- monoclinic Cs2CaCd2S4 (space group C2/m, no. 12): DFT-PBEsol harmonic mean of the directional hole effective masses 0.767 m₀, Hill shear modulus 16.48 GPa, Hill-averaged Young's modulus 41.66 GPa, Poisson's ratio (Hill) 0.264, polycrystalline longitudinal sound velocity 3.440 km s⁻¹
- tetragonal BePbSb2 (space group I-42d, no. 122): r2SCAN+D3(BJ) computed band gap 0.00 eV
- MgNbPt2 (space group P4/mmm): DFT-PBEsol Hill shear modulus 96.40 GPa, Hill-averaged Young's modulus 244.9 GPa, second-order elastic constant C11 340.4 GPa, second-order elastic constant C12 75.02 GPa, second-order elastic constant C13 131.6 GPa, second-order elastic constant C33 246.2 GPa
- trigonal ordered W0.5Mo0.5Al5 (space group P312, no. 149): EAM (force field) second-order elastic constant C44 14.43 GPa, Poisson's ratio (Hill) 0.364, polycrystalline longitudinal sound velocity 4.642 km s⁻¹, transverse sound velocity vt of the polycrystalline aggregate 2.144 km s⁻¹, Debye characteristic temperature from elastic data 279.8 K
- tetragonal Ba4MgZn3Ge4 (space group I-42m, no. 121): HSEsol computed band gap 0.00 eV
- tetragonal WVSi4 (space group P4/nmm, no. 129): DFT-HSE06 ΔHf -0.42 eV/atom
- KBi2NbO6 (space group C2/m): DFT-PBEsol mean atomic volume 15.4 Å^3/atom
- cubic TaNiCu4 (space group F-43m, no. 216): EAM (force field) bulk elastic modulus 136 GPa
- Ta2WSiC4 (space group P3m1), +0.8% biaxial strain in the (0001) plane: DFT-r2SCAN mean atomic volume 13.0 Å^3/atom
- rhombohedral In3Al2NAs4 (space group R3m, no. 160): PET-MAD-S 1.6 (machine-learned potential) second-order elastic constant C44 28.37 GPa, Poisson's ratio (Hill) 0.296, hardness (Vickers, empirical estimate) 4.906 GPa, polycrystalline longitudinal sound velocity 4.710 km s⁻¹, transverse sound velocity vt of the polycrystalline aggregate 2.534 km s⁻¹, Debye characteristic temperature from elastic data 294.6 K
- monoclinic BaSrCaB2O6 (space group Cm, no. 8): vdW-DF-C09 (remark: doubtful: it includes the strain energy of another functional's geometry) ΔHf -3.13 eV/atom
- La3LuS4F4 (space group Imm2): r2SCAN+D4 average electron effective mass 0.48 m₀
- rock-salt baria (space group Fm-3m, no. 225), +1.5% shear deformation between [001] and [110]: DD-PBE0 computed minimum direct band gap 3.942 eV [experiment: unstrained BaO (NaCl type, Fm-3m): smallest direct gap = 3.98 eV (single crystal, 2 K, direct gap at X point)]
- tetragonal Li2SrSiS4 (space group I-42m, no. 121): DFT-PBEsol Debye characteristic temperature from elastic data 378.5 K
- triclinic Rb3LuBr4Cl2 (space group P-1, no. 2): r2SCAN+D4 (remark: doubtful) harmonic mean of the directional hole effective masses 5.325 m₀
- Cu2ZnSiS4 (space group Pc), -1.5% biaxial strain in the (001) plane: DFT-r2SCAN (remark: without LO-TO splitting) highest Γ-point phonon frequency 525 cm^-1
- orthorhombic MgRhZn (space group Imma, no. 74), in the unit cell of MgAgZn: DFT-HSE06 computed band gap 0.00 eV
- orthorhombic ZrV2CN2 (space group Imm2, no. 44), in the unit cell of ZrNb2CN2: SOGGA computed band gap 0.00 eV
- YCo4Ga (space group F-43m), -3% uniaxial strain along [001], other dimensions held: SCAN density of states N(E) averaged over approximately EF ± 0.2 eV 0.936 states/eV per atom, spin polarization near EF -46.64 %, maximum site-projected spin moment 1.647 μ_B [experiment: unstrained YCo4Ga (alloy, P6/mmm): ordered moment = 0.7 μB (for Co, 2 K, powder neutron diffraction)]
- CaTiAu2Ge (space group I-4m2): optB88-vdW density of states N(E) averaged over approximately EF ± 0.2 eV 0.618 states/eV per atom
- cubic Gd3ScO (space group Pm-3m, no. 221), ε_biax = -2.4% in the (001) plane: PBEsol+SOC (remark: not the ground state) net magnetic moment μ 4.28 μB per atom
- SrMgZn2Ge2 (space group P-3m1), -0.8% biaxial strain in the (0001) plane: DFT (LDA) computed band gap 0.00 eV
- trigonal Lu2H2ClI3 (space group P3m1, no. 156): rVV10 bulk elastic modulus 31 GPa
- monoclinic Li2ZnSc2Se4S (space group Cm, no. 8): DFT-r2SCAN ΔHf -1.50 eV/atom
- monoclinic BaSr3Ag4Sb4 (space group C2/m, no. 12): DFT-r2SCAN ΔHf -0.89 eV/atom
- monoclinic ZnHgSeTe (space group Cm, no. 8): DFT-HSE06 harmonic mean of the directional hole effective masses 0.147 m₀
- tetragonal AuAlS2 (space group I4/mcm, no. 140), in the unit cell of InAlS2: DFT-PBEsol density of states N(E) averaged over approximately EF ± 0.2 eV 0.223 states/eV per atom
- monoclinic Cu2CdSiSSe3 (space group Cm, no. 8), under uniaxial strain of +0.8% in the [100] direction: PBE0 computed band gap 2.34 eV
- rhombohedral AlRhF6 (space group R-3, no. 148): DFT-PBEsol static dielectric constant κ 5.3
- YHf2N3 (space group P-3m1), +2% uniaxial strain along [0001]: DFT-HSE06 lowest optical-branch frequency at the BZ center (negative for an imaginary mode) 99.76 cm^-1
- tetragonal Al2PBi (space group I-42d, no. 122), under uniaxial strain of +3% in the [001] direction: WC computed minimum direct band gap 1.065 eV
- Lu4O (space group Pm-3m): DFT (LDA) mean atomic volume 20.1 Å^3/atom